Calculated properties

[r²SCAN] rock-salt VN (space group Fm-3m, No. 225): mean atomic volume = 8.7 Å3/atom [observed: volume 8.82 Å³/atom (293 K, diffraction)]
[PBEsol] InPtAgGa (space group F-43m): mean atomic volume = 17.3 Å3/atom
[WC] CuMgS2 (space group C2/m): formation energy per atom = -0.76 eV per atom
[PBEsol] Ta (space group Fm-3m): mean atomic volume = 18.2 Å3/atom [observed: Ta (P-421m): volume 18.44 Å³/atom (295 K, diffraction)]